crystal & space group & case & functional & remark & result & experimental value \\
\hline
Rh-Pd-Bi compound RhPdBi$_{2}$ & P-3m1, No. 164 & - & r2SCAN+rVV10 & - & volume 21.5 Å³ per atom & - \\
quadruple perovskite BiMn$_{7}$O$_{12}$ & C2/m, No. 12 & - & hybrid DFT (HSE06) & - & energy of formation -1.75 eV per atom & - \\
ZrGa2 & Imma & (103) surface & DFT (r2SCAN) & - & work function 4.16 eV & - \\
Ni$_{2}$SbTe & P-6m2, No. 187 & - & DFT (PBEsol) & - & net moment 0.00 μB per atom & - \\
Cs-Ag-Au compound Cs$_{2}$AgAu$_{2}$ & Cmce, No. 64 & - & r2SCAN+rVV10 & - & net moment 0.00 μB per atom & - \\
niobium vanadium gold carbide (Nb$_{5}$V$_{13}$Au$_{9}$C$_{12}$) & P3m1, No. 156 & - & DFT (r2SCAN) & - & net moment 0.00 μB per atom & - \\
copper tungsten telluride (Cu$_{2}$WTe$_{4}$) & I-42m, No. 121 & - & DFT (r2SCAN) & - & shear modulus 13 GPa; Young's modulus 32 GPa & - \\
copper nickel oxide (CuNiO$_{2}$) & I4$_{1}$/amd, No. 141 & - & DFT (r2SCAN) & - & energy of formation -0.88 eV per atom & - \\
scheelite-type BaMoO4 & I41/a & interstitial H & the study of a defect (r2SCAN, against HSE06's band edges) & - & defect's formation energy in mid-gap, under the growth that favours it 0.71 eV & - \\
ordered CdSe$_{0.25}$S$_{0.75}$ & Pmn2$_{1}$, No. 31 & Cl replacing S (Cl$_{S}$) & a hydrogen-like model (on r2SCAN's band mass) & a hydrogen-like estimate & dopant donor level below the conduction-band bottom 0.03 eV; defect's deepest level, from the nearer band edge 0.03 eV & - \\
NiW5Mo2S14 & P1 & interstitial H & the study of a defect (r2SCAN+rVV10, against HSE06's band edges) & - & defect's formation energy in mid-gap, under the growth that favours it 1.98 eV & - \\
KBa3SiS3 & Pban & (100) surface & DFT (r2SCAN) & - & surface energy 0.38 J/m² & - \\
Mg$_{3}$Cd$_{4}$Zn$_{8}$SnSe$_{16}$ & Pm, No. 6 & - & HSEsol & - & calculated band gap 1.03 eV & - \\
strontium nickel oxide (Sr$_{4}$NiO$_{6}$) & R-3c, No. 167 & - & hybrid DFT (HSE06) & - & calculated least direct gap 2.90 eV & - \\
Co-Ir compound CoIr & P-3m1, No. 164 & - & DFT (r2SCAN) & - & largest atomic moment 2.06 μB; magnetisation 0.00 T; size of the spin polarisation at Fermi level 0.00 %; lead of parallel spins over the best other order -16 meV per magnetic atom & - \\
potassium beryllium hydride (K$_{2}$BeH$_{4}$) & Pnma, No. 62 & - & hybrid DFT (HSE06) & - & calculated least direct gap 5.97 eV & - \\
Rh-Ti-Ga compound Rh$_{2}$TiGa & P4/mmm, No. 123 & (111) face & RPBE & - & adsorption energy of CO by RPBE -1.01 eV & - \\
La$_{3}$Co$_{4}$Si$_{2}$B$_{2}$Br & P4/mmm, No. 123 & - & DFT (r2SCAN) & - & energy of formation -0.70 eV per atom & - \\
hafnium titanium tungsten nitride (Hf$_{2}$Ti$_{6}$WN$_{9}$) & R3m, No. 160 & - & DFT (r2SCAN) & - & bulk modulus 285 GPa & - \\
Zr3O & R-3 & - & DFT (r2SCAN) & - & shear modulus 64 GPa; Young's modulus 168 GPa & - \\
thallium tungsten oxide (Tl$_{2}$WO$_{6}$) & Pbcn, No. 60 & (001) face & DFT (r2SCAN) & perhaps lowered by a distortion & surface energy 0.68 J/m² & - \\
Cs-Rh-Al-Bi compound CsRh$_{6}$Al$_{4}$Bi$_{2}$ & P4/mmm, No. 123 & - & DFT (r2SCAN) & - & density 8.35 g/cm³; cohesive energy 4.84 eV/atom; states at Fermi level 0.342 per eV per atom & - \\
MgAu3 & I4/mmm & - & DFT (r2SCAN) & - & volume 17.3 Å³ per atom & MgAu3 (Cmcm): volume = 16.92 Å³/atom (diffraction) \\
NaAg$_{7}$MnGa$_{7}$O$_{8}$S$_{8}$ & P1, No. 1 & - & DFT (r2SCAN) & the magnetic order is undecided & net moment 0.12 μB per atom & - \\
copper sulfide (Cu$_{3}$S$_{2}$) & R-3m, No. 166 & (0001) face, slab: large & RPBE & - & adsorption energy of H by RPBE 0.41 eV & - \\
CdAs2O6 & P-31m & - & DFT (r2SCAN) & - & bulk modulus 152 GPa & - \\
Co2Pd2Pt & I4/mmm & (001) surface, slab: large & DFT (r2SCAN) & - & adsorption energy of O by r2SCAN 1.43 eV & - \\
Zr-W-Zn compound ZrW$_{3}$Zn & P4/nmm, No. 129 & (001) face, slab: large & DFT (r2SCAN) & - & adsorption energy of H by r2SCAN -0.53 eV; adsorption energy of N by r2SCAN -2.09 eV; adsorption energy of H less that of N by r2SCAN 1.57 eV & - \\
sodium tin phosphide (NaSnP) & P6$_{3}$mc, No. 186 & - & HSE06, on the structure from r2SCAN+rVV10, of the electrons alone, at long wavelengths & - & refractive index in HSE06 2.998; birefringence in HSE06 0.598 & - \\
copper tin iodide (Cu$_{4}$Sn$_{2}$I) & R-3m, No. 166 & - & r2SCAN+rVV10 & - & volume 19.7 Å³ per atom & - \\
Co-Ni-Sn compound CoNi$_{5}$Sn$_{2}$ & Amm2, No. 38 & - & DFT (r2SCAN) & - & volume 12.7 Å³ per atom & - \\
barium manganese arsenide (BaMn$_{2}$As$_{2}$) & I4/mmm, No. 139 & - & r2SCAN+rVV10 & - & density 5.75 g/cm³; energy above competing phases -183 meV/atom; cohesive energy 4.05 eV/atom & - \\